aluminium antimonide (AlSb) by RPBE -> formation energy -0.19 eV per atom [measured: formation enthalpy -50.2 kJ/mol, or -0.26 eV/atom (zincblende, 300 K)]
orthorhombic Nb4TaC5 (Amm2) by DFT-r2SCAN -> density of states within about 0.4 eV of the Fermi level 0.722 states/eV per atom
trigonal Au2CuSn3 (P-3m1), (10-10) facet, 7.4 Å film by DFT-PBEsol -> density of states within about 0.2 eV of the Fermi level 0.558 states/eV per atom
Rb4MoSe2S2 (Cmm2) by PET-OMat-S (machine-learned potential) -> volume 36.4 Å³ per atom
orthorhombic TiGeSi (F222), substitutional arsenic on the silicon site (As_Si), 1 in 12 by MACE-MPA-0 (machine-learned potential) -> substitution energy -0.02 eV
tetragonal iridium dioxide (IrO2) (P4_2/mnm), (001) facet, 7.9 Å film by DFT-PBE -> density of states within about 0.2 eV of the Fermi level 0.865 states/eV per atom
TaVP2 (Imm2), (100) surface, 4.9 Å film by DFT-PBE -> mean distance to the nearest neighbour 2.381 Å, distance between the film's outermost nuclei 3.257 Å, shortest distance between two atoms 2.243 Å
monoclinic W3MoSi8 (P2/m), neutral vacancy on the silicon sublattice (V_Si) (site 1 of 4), 24-atom cell, from the pure elements by MACE-MPA-0 (machine-learned potential) -> formation energy 1.96 eV
rock-salt ZrN (Fm-3m), (110) surface, 11.2 Å film by optB88-vdW (remark: doubtful: it includes the strain energy of another functional's geometry) -> surface energy 2.90 J/m²
trigonal NbSnSe4 (P-3m1) by r2SCAN+D3(BJ) -> density of states within about 0.4 eV of the Fermi level 0.326 states/eV per atom
rhombohedral Al6O (R-3m), substitutional nitrogen on the oxygen site (N_O), 1 in 4 by DFT (LDA) (remark: doubtful) -> net spin moment of the cell 0.001 μB, largest spin moment on one atom 0.000 μB
trigonal HfSTe (P3m1), 2D form, 2 layers by rVV10 -> density of states within about 0.2 eV of the Fermi level 0.223 states/eV per atom
SnSSe (P3m1), sheet, 3 layers by DFT (LDA) (remark: doubtful) -> electron affinity 5.46 eV
trigonal Zn2STe (P3m1), (11-20) facet, 4.0 Å film by DFT-PBEsol -> surface energy 0.23 J/m²
monoclinic Ti2HfMoC4 (P2/m), neutral vacancy on the carbon sublattice (V_C) (next to 1 Hf, 2 Mo and 3 Ti), 32-atom cell by DFT-PBE -> density of states within about 0.4 eV of the Fermi level 0.315 states/eV per atom
PdS2 (Pbca) by DFT (LDA) (remark: doubtful) -> density of states within about 0.4 eV of the Fermi level 0.222 states/eV per atom
rutile titania (P4_2/mnm), (100) facet, 7.0 Å film by DFT (LDA) -> ionization potential 8.08 eV [measured: TiO2 (P42/mnm): ionisation energy 8.2 eV ((110) face)]
rammelsbergite (nickel diarsenide) (Pnnm), (100) facet, 9.3 Å film by DFT-PBE -> work function 4.71 eV
tetragonal rutile stannic oxide, substitutional nitrogen on the oxygen site (N_O), under -0.8% of biaxial strain in the (001) plane, 1 in 16 by DFT-PBEsol -> lattice constant a 4.735 Å, lattice constant c 3.252 Å, mean distance from the doped site to its 3 nearest neighbours 2.098 Å, change in volume per atom 0.502 %
monoclinic CdCoCl4 (C2/m) by rev-vdW-DF2 -> lattice constant a 11.58 Å, lattice constant b 3.659 Å, lattice constant c 6.482 Å, density 3.857 g/cm³, mean distance to the nearest neighbour 2.478 Å, β of the conventional cell 101.0 °
MgCdZn2O4 (P1), neutral Zn interstitial, 32-atom cell, from the pure elements by DFT-PBE (remark: doubtful: it includes the strain energy of another functional's geometry) -> formation energy 3.20 eV
NiCu2 (Fm-3m), (110) surface, 11.3 Å film by DFT-r2SCAN -> work function 4.76 eV
tetragonal CaGa3Si (I4mm), (100) facet, 6.8 Å film by PBE+D3 -> density of states within about 0.2 eV of the Fermi level 0.350 states/eV per atom
vacancy-ordered double perovskite rubidium hexachlorotellurate(IV), (111) facet, 18.3 Å film by SevenNet-l3i5 (machine-learned potential) -> surface energy 0.03 J/m²